| crystal | space group | case | theory | remark | result | lab value |
|---|---|---|---|---|---|---|
| AlTiBi₂O₆ | I4/m | - | DFT (LDA) | - | atomic volume 11.1 Å³ per atom | - |
| alpha-cristobalite SiO2 | P41212 | +2% uniaxial strain along [001] | SevenNet-l3i5 (machine-learned potential) | without LO-TO splitting | maximum zone-center phonon frequency (no LO-TO splitting) 1183 cm⁻¹ | unstrained SiO2 (P41212): highest zone-centre phonon = 1196 cm⁻¹ (powder, infrared spectroscopy) |
| ZrTaF$_{6}$ | Fm$\bar{3}$m | - | PET-OMat-S (machine-learned potential) | - | lowest zone-centre optic mode frequency (negative when imaginary) 78.36 cm⁻¹ | - |
| BaSrPb2O6 | P4/mmm | - | DFT-PBE | doubtful: it includes the strain energy of another functional's geometry | heat of formation -1.53 eV/atom | - |
| InGaS2 | P-6m2 | - | SevenNet-l3i5+D3(BJ) (machine-learned potential) | - | isotropic shear modulus μ (Hill approximation) 12.86 GPa; polycrystalline Young's modulus (Hill) 34.42 GPa; c$_{11}$ 75.21 GPa; c$_{12}$ 33.05 GPa; c$_{13}$ 15.91 GPa; c$_{33}$ 50.63 GPa | - |
| zinc blende indium(III) phosphide | - | +1.5% equibiaxial strain in (001) | DFT-PBEsol | - | density 4.729 g/cm³; average distance from each atom to its closest neighbor 2.553 Å; shortest P–neighbor distance in the first coordination shell 2.553 Å; largest P–ligand distance in the first coordination shell 2.553 Å; out-of-plane strain normal to (001) -1.702 % | unstrained InP (cubic -43m, F-43m): density = 4787 kg/m³, or 4.787 g/cm³ |
| NbMoTe$_{4}$ | - | 2D slab | DFT-PBE | without LO-TO splitting | maximum zone-center phonon frequency (no LO-TO splitting) 275 cm⁻¹ | - |
| Ba$_{2}$SrZr$_{3}$O$_{9}$ | Pmm2 | - | DFT-r2SCAN | doubtful | hole effective mass m$_{h}$* harmonically averaged over directions 1.378 m₀ | - |
| hexagonal diamond silicon | - | - | GW (G0W0@PBE) | - | calculated band-gap energy 0.94 eV | band gap = 1.2 eV (4-layer polytype, optical transmission) |
| BeIn$_{2}$P$_{2}$S | P$\bar{6}$m2 | - | DFT (LDA) | doubtful: the gap is so narrow that the bands may be crossed or inverted | calculated lowest direct band-gap energy E$_{dir}$ 0.303 eV | - |
| calcium chloride (CaCl$_{2}$) | Fm$\bar{3}$m | - | DFT-PBE | - | density 2.400 g/cm³; average distance from each atom to its closest neighbor 2.922 Å; lattice parameter a 6.748 Å; average Ca-site bond length (8 nearest neighbors) 2.922 Å | CaCl2 (hydrophilite, Pnnm): density = 2.15 g/cm³ |
| TaVC2 | P3m1 | - | revPBE | doubtful: it includes the strain energy of another functional's geometry | heat of formation -0.07 eV/atom | - |